Computed values

Tc3Pt (P63/mmc) was studied in r2SCAN, where its formation energy equals -0.31 eV/atom.
Within r2SCAN, Mn2HfO6 (P-31m) is found to have a largest atomic moment of 2.46 μB, a magnetisation of 0.00 T and a lead of parallel spins over the best other order of -7 meV per magnetic atom.
When TiO2 (P42/mnm) is measured, the volume is 10.40 Å³/atom (diffraction). Within r2SCANh, rutile TiO2 is found to have a volume of 10.3 Å³/atom.
Cs2Ba3Mo3Re2O20 (I-4) was studied in HSE06, where its calculated band gap equals 4.76 eV.
Within r2SCAN, MgInSbTe (Pmn21) is found to have a bulk modulus of 39 GPa.
Within r2SCANh, Ag8Cu8AuAl15S32 (P-4) is found to have a volume of 19.8 Å³/atom.
Zn2Be2SeS3 (P21) was studied in r2SCAN+rVV10, where its magnetic moment equals 0.00 μB/atom.
The (100) surface of KLi2VTe4 (I-42m) was studied in r2SCAN+rVV10, where its surface energy equals 0.24 J/m2.
Within HSE06, Mg5Zn2O7 (Cmc21) is found to have a volume of 11.8 Å³/atom.
Within r2SCAN+U, Fe7In(P2O7)4 (P1) is found to have a volume of 11.4 Å³/atom.
The (10-10) surface of Hf3TaVSi3N (P-31m) was studied in r2SCAN, where its surface energy equals 2.28 J/m2.
Ac6O5I6 (Pmm2) was studied in the study of doping limits (r2SCAN+rVV10, against HSE06's band edges), where its n-type doping limit below the conduction-band bottom equals -0.42 eV.
Within r2SCAN+rVV10, the (100) surface of CdP2 (Pna21) is found to have a semilocal ionisation energy of 4.83 eV and a semilocal electron affinity of 3.24 eV.
HgIn2GeN4 (I-42m) was studied in r2SCAN+rVV10, where its shear modulus equals 60 GPa and its Young's modulus equals 158 GPa.
Within r2SCAN, Cs18Ti4O17 (P21/c) is found to have a density of 4.69 g/cm³, an energy above competing phases of 11 meV/atom and a cohesive energy of 4.15 eV/atom.
When Sr2CaWO6 (P21/c) is measured, the band gap is 3.6 eV (powder, diffuse reflectance). Sr2CaWO6 (P21/c) was studied in HSE06, where its calculated least direct gap equals 4.72 eV.
Ac2CdAs2P2 (P21) was studied in r2SCAN, where its calculated least direct gap equals 0.52 eV.
HfTi2Al (Cmcm) was studied in r2SCAN (remark: the magnetic order is undecided), where its magnetic moment equals 0.00 μB/atom.
Within r2SCAN+rVV10, PdHf2Te2 (I4/mmm) (remark: the magnetic order is undecided) is found to have a magnetic moment of 0.00 μB/atom.
Ni2GaSb (Pmn21) was studied in r2SCAN+rVV10, where its density equals 8.63 g/cm³, its cohesive energy equals 4.15 eV/atom and its states at Fermi level equals 0.307 per eV per atom.
Within r2SCAN, the (001) surface of V2WRe4Al (I4/mmm) is found to have a surface energy of 3.56 J/m2.
Sr3CaO4 (Pm-3m) was studied in r2SCAN, where its formation energy equals -3.00 eV/atom.
Li3CuGa4Si8O24 (C2) was studied in HSE06, where its calculated band gap equals 3.45 eV.
Y3CuSb3 (P3m1) was studied in r2SCAN, where its bulk modulus equals 71 GPa.